ordered GaP0.2As0.8 (R3m), Sn on the P site, 1 out of 4; DFT-PBEsol; unit cell dimension a 3.992 Å; lattice parameter c 49.00 Å; average bond length at the dopant site (4 nearest neighbors) 2.568 Å; volume change per atom 1.816 %
ordered NaMnAs0.5Sb0.5 (P4mm), Pb on the As site, 1 out of 4; DFT-PBEsol; unit cell dimension a 4.176 Å; lattice parameter c 7.379 Å; average bond length at the dopant site (4 nearest neighbors) 2.745 Å; volume change per atom 2.636 %
Fe2CoPd (P4/mmm), Cu on the Co site, with 12.5% copper; DFT-PBE; unit cell dimension a 2.733 Å; lattice parameter c 6.830 Å; average bond length at the dopant site (12 nearest neighbors) 2.579 Å; volume change per atom 0.216 %
ordered Sn0.5Ge0.5O2 (Pmn2_1), In on the Sn site, 1 out of 4; DFT-PBEsol; unit cell dimension a 3.072 Å; lattice parameter b 9.322 Å; lattice parameter c 4.591 Å; average bond length at the dopant site (6 nearest neighbors) 2.118 Å; volume change per atom 1.533 %
ordered W0.25Mo0.75S0.75Se1.25 (P3m1); PBE+D3(BJ); unit cell dimension a 3.227 Å; lattice parameter c 24.99 Å
Ir3Te4Se4 (P-1), P on the Se site (3-fold site), 1 out of 12; DFT-PBEsol; unit cell dimension a 6.079 Å; lattice parameter b 6.131 Å; lattice parameter c 6.256 Å; average bond length at the dopant site (3 nearest neighbors) 2.414 Å; volume change per atom -0.768 %
ordered Sn0.5Ge0.25Si0.25 (R3m); DFT-r2SCAN; unit cell dimension a 4.271 Å; lattice parameter c 21.34 Å
MgIn (Cmmm), (110) biaxial strain ε = -2% (a {100} plane of the underlying cubic structure); DFT-PBE; unit cell dimension a 4.516 Å; lattice parameter b 4.725 Å; lattice parameter c 4.343 Å
CrNiSe2 (P-3m1), Bi on the Se site, 1 out of 18; DFT-PBEsol; unit cell dimension a 3.633 Å; lattice parameter c 5.519 Å; average bond length at the dopant site (6 nearest neighbors) 2.685 Å; volume change per atom 1.614 %
ScCuSi (P-62m); DFT-PBE; unit cell dimension a 6.425 Å; lattice parameter c 3.949 Å [experiment: a = 6.426, c = 3.922 Å (Fe2P type, X-ray powder diffraction)]
YScAlN3 (P3m1); DFT-PBEsol; unit cell dimension a 3.180 Å; lattice parameter c 7.705 Å
RuNi3 (Pmmn); DFT-PBEsol; unit cell dimension a 4.104 Å; lattice parameter b 5.013 Å; lattice parameter c 4.323 Å; D_calc 10.35 g/cm^3; average distance from each atom to its closest neighbor 2.488 Å; smallest interatomic separation 2.484 Å
ordered Si0.5Ge0.5 (Cm), Bi on the Ge site (next to 1 Ge and 3 Si), 1 out of 18; DFT-r2SCAN; unit cell dimension a 13.08 Å; lattice parameter b 3.943 Å; lattice parameter c 5.593 Å; average bond length at the dopant site (4 nearest neighbors) 2.662 Å; volume change per atom 1.744 %
cubic double perovskite Ba2CaOsO6, Rb on the Ba site, 1 out of 8; DFT-PBEsol (remark: not the ground state); unit cell dimension a 8.322 Å; average bond length at the dopant site (12 nearest neighbors) 3.019 Å; volume change per atom 0.006 %
MgFeB4 (P6/mmm); DFT-PBE; unit cell dimension a 3.000 Å; lattice parameter c 6.609 Å; D_calc 3.978 g/cm^3; average distance from each atom to its closest neighbor 1.953 Å; smallest interatomic separation 1.732 Å
wurtzite ZnTe (P6_3mc); DFT-PBEsol; unit cell dimension a 4.283 Å; lattice parameter c 7.045 Å [experiment: a = 4.31, c = 7.09 Å (wurtzite, 298 K)]
RuCuAl4 (P4/mmm); DFT-PBE; unit cell dimension a 4.313 Å; lattice parameter c 5.432 Å
WPt (P4/mmm); DFT-PBE; unit cell dimension a 2.738 Å; lattice parameter c 4.151 Å
beta-Si3N4; DFT-r2SCAN; unit cell dimension a 7.605 Å; lattice parameter c 2.905 Å [experiment: a = 7.608, c = 2.911 Å (hexagonal, 298 K, hexagonal form with the shorter c axis)]
Mn2FeGe (Ama2); DFT-PBE; unit cell dimension a 4.173 Å; lattice parameter b 8.953 Å; lattice parameter c 5.140 Å; D_calc 8.245 g/cm^3; average distance from each atom to its closest neighbor 2.500 Å; smallest interatomic separation 2.475 Å
Ga3AsSb2 (I-4m2); DFT-PBEsol; unit cell dimension a 4.227 Å; lattice parameter c 17.84 Å; D_calc 5.499 g/cm^3; average distance from each atom to its closest neighbor 2.565 Å; smallest interatomic separation 2.508 Å
zinc-blende CdS (F-43m); DFT-PBE; unit cell dimension a 5.932 Å; D_calc 4.596 g/cm^3; average distance from each atom to its closest neighbor 2.569 Å; mean nearest-neighbour (NN) distance of sulfur for a coordination number of 4 2.569 Å [experiment: a = 5.818 Å, density = 4.82 g/cm³ (cubic)]
Ge2SiN4 (Cc); DFT-PBEsol; unit cell dimension a 6.728 Å; lattice parameter b 9.447 Å; lattice parameter c 5.786 Å
InAl2P3 (P3m1); DFT-PBEsol; unit cell dimension a 3.962 Å; lattice parameter c 9.716 Å; D_calc 3.290 g/cm^3; average distance from each atom to its closest neighbor 2.390 Å; smallest interatomic separation 2.352 Å